PBEsol run on AlBAs2 (P-4m2, no. 115), pressurized to 6 GPa finished: cell volume per atom = 17 Å³ per atom
PBE run on BN (P63/mmc) finished: cell volume per atom = 5 Å³ per atom [measured: BN (F-43m): volume = 5.91 Å³/atom (diffraction)]
GFN1-xTB (tight binding) run on carborundum (P63/mmc, no. 194) finished: cell volume per atom = 10 Å³ per atom [measured: SiC (24-layer polytype, R3m): volume = 10.37 Å³/atom (diffraction)]
PET-OMAD-S (machine-learned potential) run on galena (PbS) (Fm-3m), started as Pmmn finished: cell volume per atom = 26 Å³ per atom [measured: volume = 25.98 Å³/atom (200 K, diffraction)]
PBE run on elemental gallium-I finished: cell volume per atom = 21 Å³ per atom [measured: volume = 19.59 Å³/atom (diffraction)]
PBEsol run on intermetallic AuGa2 (Fm-3m, no. 225), pressurized to 10 GPa finished: cell volume per atom = 17 Å³ per atom [measured: AuGa2 (Fm-3m) at ambient pressure: volume = 18.57 Å³/atom (diffraction)]
PBEsol run on AuCu3-type lanthanum tristannide finished: cell volume per atom = 26 Å³ per atom [measured: volume = 27.34 Å³/atom (diffraction)]
PBEsol run on fcc palladium, pressurized to 10 GPa finished: cell volume per atom = 14 Å³ per atom [measured: Pd (Fm-3m) at ambient pressure: volume = 14.75 Å³/atom (diffraction)]
PBE run on ditantalum silicide (I4/mcm, no. 140) finished: cell volume per atom = 16 Å³ per atom
rSCAN run on β-mercury(II) sulfide (F-43m, no. 216) finished: cell volume per atom = 26 Å³ per atom [measured: volume = 25.05 Å³/atom (diffraction)]
PBE run on rutile-type silicon(IV) oxide finished: cell volume per atom = 8 Å³ per atom [measured: volume = 7.75 Å³/atom (diffraction)]
PET-OMat-S (machine-learned potential) run on HfSnO4 (hafnium tin oxide) (I41/amd, no. 141) finished: cell volume per atom = 13 Å³ per atom